DFT results

1. NbWS4 (Cm): PET-OMat-S (machine-learned potential) (remark: doubtful: it includes the strain energy of another functional's geometry) energy of formation -0.9 eV/atom
2. 1T-HfSe₂ (P3̄m1), two-dimensional crystal, 1 layer thick: optB88-vdW calculated band gap 0.7 eV; vs experiment: bulk HfSe2 (P-3m1): band gap = 1.1 eV
3. β-Ge₃N₄: DFT (PBEsol) (remark: doubtful: it includes the strain energy of another functional's geometry) energy of formation -0.2 eV/atom; vs experiment: Ge3N4 (phase not stated): formation enthalpy = -63 kJ/mol
4. TiVO₄ (P2₁): WC volume 11 Å³/atom
5. ZnAg₃ (P6₃/mmc), neutral interstitial C atom, 24 atoms/cell: DFT (LDA) (remark: doubtful) density of states within about 0.4 eV of the Fermi level 0.266 states/eV per atom
6. Au (Fm-3m), neutral C interstitial, 27-atom cell: BLYP (remark: doubtful: the k-mesh, or the interpolation on it, may be too coarse) density of states within about 0.4 eV of the Fermi level 0.323 states/eV per atom
7. Pt2Ni2GeSi (P3m1), (11-20) surface, 5.9 Å film: DFT (PBEsol) density of states within about 0.2 eV of the Fermi level 0.685 states/eV per atom
8. GeSi₂C₂Sn (P3m1), neutral antisite Sn on the Ge sublattice, 24 atoms/cell: DFT (PBEsol) density of states within about 0.4 eV of the Fermi level 0.180 states/eV per atom
9. Sb₂Ge₃O₉ (P6₃/m), two-dimensional crystal, 2-layer-thick film: r²SCAN+D3(BJ) cleavage energy 0.7 J/m2
10. WMoS₂Se₂ (P6̄m2): vdW-DF-cx calculated widest gap near the Fermi level 0.587 eV, calculated gap between filled and empty levels 0.587 eV; vs experiment: WMoS2Se2 (alloy, P63/mmc): optical gap = 1.74 eV (nanostructure, UV-Vis absorbance)
11. GaAlN₂ (Pmc2₁), (010) facet, thickness t = 16.3 Å: DFT (PBEsol) ionization energy 5.9 eV
12. In₅P₄As (R3m), (112̄0) facet, thickness t = 4.2 Å: DFT (r2SCAN) ionization energy 5.6 eV
13. ZrMoN2 (P-6m2), (11-20) surface, 6.0 Å film: DFT (PBEsol) mean distance to the nearest neighbour 2.063 Å, distance between the film's outermost nuclei 4.599 Å, shortest distance between two atoms 1.988 Å
14. fcc Cu, (111) facet, thickness t = 4.1 Å: PW91 (remark: doubtful: it includes the strain energy of another functional's geometry) surface energy 1.2 J/m2; vs experiment: Cu (Fm-3m): mean surface energy = 1.72 J/m² (polycrystal)
15. W₂MoS₃Se₃ (Cm), two-dimensional crystal, 2-layer-thick film: hybrid DFT (HSE06) (remark: doubtful) ionization energy 5.3 eV
16. CaH₂O₂ (P3̄m1), two-dimensional crystal, 2-layer-thick film: HSE06@PBE electron affinity 0.9 eV
17. InGa₃TeSe₃ (P3m1), Ge at the In position, sublattice concentration 1/4: PBE+D3(BJ) lattice constant a 3.902 Å, lattice constant c 16.21 Å, mean distance from the doped site to its 4 nearest neighbours 2.626 Å, change in volume per atom -0.803 %
18. zinc-blende CdTe (F-43m), (110) surface, 9.4 Å film: DFT (PBE) ionization energy 5.3 eV; vs experiment: ionisation energy = 5.8 eV ((110) face)
19. Ca₄Al₆O₁₃ (I4̄3m), N at the O position (3-fold site), x_N = 7.69%: PBE0@PBE (remark: doubtful) calculated widest gap near the Fermi level 3.957 eV
20. ThCu₂ (P6/mmm): SCAN energy of formation -0.2 eV/atom
21. Mg₃P₂ (P3̄m1), (112̄0) facet, thickness t = 10.3 Å: SevenNet-0 (machine-learned potential) surface energy 0.8 J/m2
22. AgIO₃ (P6₃), W at the I position, x_W = 16.7%: hybrid DFT (HSE06) calculated widest gap near the Fermi level 3.019 eV, calculated gap between filled and empty levels 0.000 eV, net spin moment of the cell 0.974 μB, largest spin moment on one atom 0.068 μB; vs experiment: undoped AgIO3 (Pca21): band gap = 3.4 eV (approximate value)
23. Ca₃BN₃ (P4/mmm), (110) facet, thickness t = 10.0 Å: HSE06@PBE ionization energy 3.5 eV
24. RuNi₇Si₄ (C2/m), (100) facet, thickness t = 5.1 Å: DFT (PBE) calculated band gap 0.0 eV